{"compound": "BiGaPAs", "space_group": "Pmm2", "method": "GGA-PBEsol", "mean atomic volume [Å³ per atom]": 27.1}
{"compound": "Sc2InAlO6", "space_group": "R3", "system": "ε_biax = -1% in the (0001) plane", "method": "r²SCAN", "mean atomic volume [Å³ per atom]": 10.9}
{"compound": "AlBN2", "space_group": "P-6m2", "system": "at 4 GPa", "method": "rVV10", "mean atomic volume [Å³ per atom]": 11.4}
{"compound": "2H-AlN", "system": "under uniaxial strain of -0.75% in the [11-20] direction", "method": "MEAM (force field)", "mean atomic volume [Å³ per atom]": 10.4, "experimental value": "unstrained AlN (P63mc): volume = 10.43 Å³/atom (diffraction)"}
{"compound": "LaTe3", "space_group": "Cmcm", "system": "under uniaxial strain of +2% in the [010] direction", "method": "PBE+D3(BJ)", "mean atomic volume [Å³ per atom]": 31.6}
{"compound": "RbAgI2", "space_group": "P-3m1", "method": "WC", "mean atomic volume [Å³ per atom]": 36.1}
{"compound": "Y2HfZrO7", "space_group": "Cm", "method": "GGA-PBE", "mean atomic volume [Å³ per atom]": 13.8}
{"compound": "HfO2", "space_group": "P6_422", "system": "at 1 GPa", "method": "GGA-PBE", "remark": "doubtful: the cell's symmetry or starting geometry may have kept it from a lower structure", "mean atomic volume [Å³ per atom]": 24.5, "experimental value": "HfO2 (P21/c) at ambient pressure: volume = 11.53 Å³/atom (diffraction)"}
{"compound": "1T-SnSe2", "space_group": "P-3m1", "system": "under uniaxial strain of +2% in the [1-100] direction", "method": "PBE+D3", "mean atomic volume [Å³ per atom]": 26.7, "experimental value": "unstrained SnSe2 (P-3m1): volume = 25.73 Å³/atom (diffraction)"}
{"compound": "cubic perovskite BaTiO3", "system": "ε_biax = -1.2% in the (001) plane", "method": "CHGNet 0.3.0 (machine-learned potential)", "mean atomic volume [Å³ per atom]": 13.0, "experimental value": "unstrained BaTiO3 (Pm-3m): volume = 13.14 Å³/atom (298 K, diffraction)"}
{"compound": "CsSnCl2Br perovskite", "space_group": "P4/mmm", "system": "ε_biax = +2% in the (001) plane", "method": "GGA-PBEsol", "mean atomic volume [Å³ per atom]": 36.7}
{"compound": "wurtzite InAs", "space_group": "P6_3mc", "method": "GFN1-xTB (tight binding)", "mean atomic volume [Å³ per atom]": 28.1, "experimental value": "InAs (F-43m): volume = 27.79 Å³/atom (diffraction)"}